1. K1 O4 Rb2 Tc1 in I-4, P = 2.5 GPa: HLE16 calculated energy band gap 0.72 eV
2. rock-salt MgTe: MS-PBEl calculated energy band gap 0.78 eV; vs experiment: MgTe (phase not stated): band gap = 3.49 eV
3. delafossite AgAlO₂ in R-3m, (0001) biaxial strain, ε∥ = +1.6%, ε⊥ = 0: r²SCAN+D3(BJ) calculated energy band gap 1.85 eV; vs experiment: unstrained AgAlO2 (3-layer polytype, R-3m): band gap = 3.2 eV (powder, diffuse reflectance)
4. Au2 Br6 Ru1 in R-3: HSE06 calculated energy band gap 0.00 eV
5. Cu1 In1 Pt1 Sc1 in F-43m: HSE12 calculated energy band gap 0.00 eV
6. Ba2 Ca2 Ge1 O8 Si1 in Pm: HSE06 calculated energy band gap 5.78 eV
7. Hg1 Mg3 O4 in Pmmm: r²SCAN0 calculated energy band gap 2.36 eV
8. Hf1 Ir1 Ta1 Ti3 in R3m: HISS calculated energy band gap 0.00 eV
9. La3 Sb2 Te1 in P-3m1, keeping the Y₃Sb₂Te lattice: HSE06 calculated energy band gap 0.00 eV
10. C1 N3 Zr4 in Amm2, keeping the Nb₄CN₃ lattice: PBEsol calculated energy band gap 0.00 eV
11. Au1 Cu1 La1 Mg1 in R3m: N12 calculated energy band gap 0.00 eV
12. KInSi in P-6m2: HSE06 calculated energy band gap 0.38 eV
13. Zn7Se4S2Te in Cm, +5.4% shear strain between [001] and [010]: PBEsol calculated energy band gap 0.85 eV
14. Mg5 Y1 in Cmmm: r2SCAN calculated energy band gap 0.00 eV
15. As2 Cr1 Hf1 in P-3m1, (0001) biaxial strain, ε = +2%: PBEsol calculated energy band gap 0.00 eV
16. Cd2 Mg1 S3 in I-4m2: HSE06 calculated energy band gap 2.77 eV
17. Ag1 Li2 P1 S2 Se2 in Fmm2: ωB97X calculated energy band gap 7.42 eV
18. As1 Ga1 In1 P1 in P-4m2, +1.5% uniaxial strain parallel to [001]: PBEsol calculated energy band gap 0.30 eV
19. Au1 Ba2 La1 in P4/mmm: PBEsol calculated energy band gap 0.00 eV
20. Si4 Ta4 Ti3 Zr1 in I4mm: HSE06 calculated energy band gap 0.00 eV
21. Al3 As1 Cd3 Sb2 Se3 in Cm: rSCAN calculated energy band gap 1.15 eV
22. H6 Pd1 Pt1 in R-3, (10-10) biaxial strain, ε = +1.6%: HSE06 calculated energy band gap 0.00 eV
23. C2 Mg1 N2 S2 in P2₁/c, keeping the C₂HgN₂S₂ lattice: r2SCAN calculated energy band gap 3.25 eV
24. CdIn2Se4 in I4/m: PBEsol+D3(BJ) calculated energy band gap 0.60 eV; vs experiment: CdIn2Se4 (α, P-42m): band gap = 1.55 eV (indirect, photoconductivity)
25. Bi3 Cd2 K1 Mg2 in R-3m: TM calculated energy band gap 0.00 eV
26. Be2Ge2BiSb3 in C2, on the lattice of Be2Si2BiSb3: HISS calculated energy band gap 0.53 eV
27. chalcopyrite MgSiP₂ in I-42d, -2% uniaxial strain parallel to [110]: r2SCAN calculated energy band gap 1.70 eV; vs experiment: unstrained MgSiP2 (chalcopyrite, I-42d): band gap = 2.03 eV (298 K, pseudodirect, E perpendicular to c, photoconductivity)
28. As1 Cd1 Ge1 Sb1 in Cc, (100) biaxial strain, ε = -1%: HSE06 calculated energy band gap 0.40 eV
29. 1T-SnSe₂, uniaxially strained by +2.25% along [1-100], zero transverse strain: GW (G₀W₀@HSE06) (remark: doubtful: the step to a band edge, which was taken from another method's bands, may not hold here) calculated energy band gap 1.46 eV; vs experiment: unstrained SnSe2 (CdI2 type, P-3m1): band gap = 0.97 eV (single crystal, 300 K, indirect, forbidden transitions, optical absorption edge)
30. Ga1 Sc3 Si2 in Immm: PBEsol calculated energy band gap 0.00 eV
31. Au1 Ti1 Zr1 in I4mm, keeping the ZrTiPd lattice: r2SCAN calculated energy band gap 0.00 eV
32. beta-Ga₂O₃ in C2/m, -1.6% uniaxial strain parallel to [100]: PBE0 calculated energy band gap 4.86 eV; vs experiment: unstrained Ga2O3 (β, C2/m): band gap = 4.85 eV